Calculated properties

Within r2SCAN, AgBaAs in P6<sub>3</sub>/mmc, no. 194 ((10-10) biaxial strain, ε = +1.5%) is found to have a lattice constant c of 9.138 angstrom, a theoretical density of 6.235 g/cm3, an average nearest-neighbor distance ⟨d<sub>NN</sub>⟩ of 2.938 angstrom, a smallest first-neighbour distance of barium of 3.493 angstrom, a longest Ba bond length in the first coordination shell of 3.536 angstrom and an ε<sub>zz</sub> (z normal to the (10-10) plane) of -0.792 %. In the lab, unstrained AgBaAs (P63/mmc) shows a = 4.607, c = 8.915 Å (powder XRD).
Within LDA, boron nitride (BN) in P6<sub>3</sub>/mmc, no. 194 ((0001) biaxial strain, ε = +1%) (remark: doubtful) is found to have a harmonic average of the effective mass of holes over crystal directions of 1.101 m_0.
Within PBE0@PBE, a sheet of Pt<sub>2</sub>SnS<sub>2</sub>Te<sub>3</sub>Se (-1.2% uniaxial strain along the shortest lattice vector) (remark: doubtful) is found to have an ionisation energy of 6.0 eV.
rocksalt sodium bromide in Fm-3m, no. 225 (+2% [001] uniaxial strain) was studied in PBE (remark: without LO-TO splitting), where its maximum zone-center phonon frequency (no LO-TO splitting) equals 132 cm^-1. Experiment gives NaBr (Fm-3m) a highest zone-centre phonon of 135 cm⁻¹ (film, far-infrared transmission).
Within PBEsol, Cu<sub>2</sub>YLaSb<sub>4</sub> in P4mm, no. 99 (ε<sub>biax</sub> = +2.4% in the (110) plane, all other strains zero) is found to have an average nearest-neighbor distance ⟨d<sub>NN</sub>⟩ of 2.888 angstrom, a smallest first-neighbour distance of copper of 2.660 angstrom and a longest Cu bond length in the first coordination shell of 2.661 angstrom.
Within PBEsol, GeSi<sub>3</sub>C<sub>3</sub>Sn in P3m1, no. 156 (+1% [1-100] uniaxial strain) is found to have a lattice parameter a of 3.376 angstrom, a lattice constant c of 11.41 angstrom, a theoretical density of 4.620 g/cm3, an average nearest-neighbor distance ⟨d<sub>NN</sub>⟩ of 1.962 angstrom, a smallest first-neighbour distance of germanium of 2.277 angstrom and a longest Ge bond length in the first coordination shell of 2.284 angstrom.
ZrHfS<sub>2</sub>Se<sub>2</sub> in Pm, no. 6 (+2.4% [010] uniaxial strain) was studied in r2SCAN+rVV10, where its calculated minimum direct band gap equals 1.093 eV.
Within PBE, scandium aluminate (ScAlO<sub>3</sub>) in R3c, no. 161 (+3.6% [11-20] uniaxial strain, lateral dimensions fixed) (remark: doubtful) is found to have a CBM effective mass of 2.87 m_0.
MoTiHf<sub>2</sub>N<sub>4</sub> in P4mm, no. 99 was studied in PET-OMAD-S (machine-learned potential), where its formation energy from the elements equals -1.5 eV/atom.
AlPt<sub>2</sub>O<sub>4</sub> in Fd-3m, no. 227 was studied in MACE-MPA-0 (machine-learned potential), where its min. optical phonon freq. at Γ (imag. as negative) equals -312.0 cm^-1.
CdLi<sub>3</sub> in Fm-3m, no. 225 was studied in PET-OMat-S (machine-learned potential), where its min. optical phonon freq. at Γ (imag. as negative) equals 168.9 cm^-1.
LaSm in R-3m, no. 166 (+1.5% [1-100] uniaxial strain) was studied in PBE, where its calculated E<sub>g</sub> equals 0.0 eV.
Within PBE, C40 tungsten disilicide ((0001) biaxial strain, ε = -2.4%) is found to have a lattice parameter a of 4.501 angstrom, a lattice constant c of 6.763 angstrom, a theoretical density of 10.07 g/cm3, an average nearest-neighbor distance ⟨d<sub>NN</sub>⟩ of 2.566 angstrom, a smallest first-neighbour distance of tungsten of 2.588 angstrom and a longest W bond length in the first coordination shell of 2.620 angstrom. In the lab, unstrained WSi2 (CrSi2 type (C40), P6222) shows a density of 10.12 g/cm³ (X-ray density). In the lab, unstrained WSi2 (CrSi2 type, hexagonal, P6222) shows a = 4.614, c = 6.414 Å (300 K).
Within PBE, a sheet of GeS (+0.5% biaxial strain in its plane) is found to have an average nearest-neighbor distance ⟨d<sub>NN</sub>⟩ of 2.422 angstrom, a vertical height h between the lowest and highest atoms of 2.559 angstrom, a smallest first-neighbour distance of sulfur of 2.422 angstrom and a longest S bond length in the first coordination shell of 2.475 angstrom.
Mo<sub>5</sub>B<sub>2</sub>Si (T2) was studied in AM05, where its calculated E<sub>g</sub> equals 0.0 eV. When it is measured, the band gap is 0 eV (Mo5SiB2 type (T2 phase), a metal, no gap).
ordered Mg<sub>0.5</sub>Cd<sub>0.5</sub>S in P3m1, no. 156 was studied in PBE, where its V/N equals 24 A^3/atom.
Within PET-MAD-S 1.6+D3(BJ) (machine-learned potential), ordered InSb<sub>0.25</sub>As<sub>0.75</sub> in P-43m, no. 215 is found to have a Vickers hardness predicted by an empirical model of 3.393 GPa, a longitudinal wave velocity of the polycrystalline aggregate of 3.838 km s⁻¹, a v<sub>t</sub> (polycrystal) of 1.991 km s⁻¹ and a Debye temperature (elastic) of 214.7 K.
Within SevenNet-0 (machine-learned potential), GaInLa in P-6m2, no. 187 (remark: without LO-TO splitting) is found to have a maximum zone-center phonon frequency (no LO-TO splitting) of 168 cm^-1.
Within PET-MAD-S 1.6 (machine-learned potential), As<sub>3</sub>Al<sub>2</sub>B<sub>3</sub>N<sub>8</sub> in Pmm2, no. 25 (remark: doubtful: it includes the strain energy of another functional's geometry) is found to have a formation energy from the elements of -0.2 eV/atom.
Within PBE, NiPtGeSi in P2<sub>1</sub>/m, no. 11 (+3% [100] uniaxial strain) is found to have a DOS near E<sub>F</sub> (about ±0.2 eV) of 0.361 states/eV per atom, an E(ε) − E(0) of 6.255 meV per atom and a uniaxial stress (tension positive) of 4.675 GPa.
Pb<sub>2</sub>SbBr in P3m1, no. 156 ((0001) biaxial strain, ε = -0.75%) was studied in GLLB-SC, where its CBM effective mass equals 0.41 m_0.
Within PBE, a sheet of NbSTe is found to have a DOS near E<sub>F</sub> (about ±0.2 eV) of 0.682 states/eV per atom.
Within rev-vdW-DF2, Ge<sub>2</sub>SbAlSe<sub>5</sub> in P3m1, no. 156 is found to have a calculated minimum direct band gap of 0.595 eV.
Within PBE, BeK<sub>4</sub>PAs in R3m, no. 160 (sheared by +1.12% between the [1-100] and [0001] axes) (remark: doubtful) is found to have a harmonic average of the effective mass of holes over crystal directions of 2.653 m_0.
Within PBE, VTi<sub>3</sub>O<sub>8</sub> in Cmmm, no. 65 ((001) biaxial strain, ε = +2.4%) is found to have a largest local magnetic moment (spin contribution) of 0.827 Bohr magnetons.
Within HSE06, zinc chloride (ZnCl<sub>2</sub>) in R-3m, no. 166 is found to have a calculated minimum direct band gap of 5.873 eV.
Al<sub>2</sub>ScInO<sub>6</sub> in P2<sub>1</sub>/c, no. 14 was studied in PBE0+D3(BJ), where its calculated minimum direct band gap equals 4.993 eV.
GaIn<sub>2</sub>BiO<sub>6</sub> in R3, no. 146 was studied in SevenNet-l3i5 (machine-learned potential), where its c<sub>44</sub> equals 49.37 GPa, its Hill-averaged Poisson ratio equals 0.344, its longitudinal wave velocity of the polycrystalline aggregate equals 5.311 km s⁻¹, its v<sub>t</sub> (polycrystal) equals 2.587 km s⁻¹ and its Debye temperature (elastic) equals 365.1 K.
Within optB88-vdW, Ga2Se2Te in R3m is found to have a min. optical phonon freq. at Γ (imag. as negative) of -59.95 cm^-1.
cupric oxide (CuO) in P6<sub>3</sub>mc, no. 186 was studied in SevenNet-l3i5 (machine-learned potential) (remark: doubtful: it relaxed to a cell whose proportions differ from the given one's by over 8%; without LO-TO splitting), where its maximum zone-center phonon frequency (no LO-TO splitting) equals 342 cm^-1. When CuO (monoclinic tenorite, C2/c) is measured, the highest zone-centre phonon is 633.5 cm⁻¹ (powder, in situ Raman).
InTaN2O in C2/m (at 3 GPa) was studied in PBEsol, where its lattice parameter a equals 7.697 angstrom, its lattice parameter b equals 7.825 angstrom, its lattice constant c equals 5.357 angstrom, its theoretical density equals 9.460 g/cm3, its average nearest-neighbor distance ⟨d<sub>NN</sub>⟩ equals 2.049 angstrom and its smallest first-neighbour distance of tantalum equals 2.015 angstrom.
ordered SnS<sub>0.75</sub>Te<sub>1.25</sub> in Pm, no. 6 was studied in r2SCAN+D3(BJ), where its formation energy from the elements equals -0.3 eV/atom.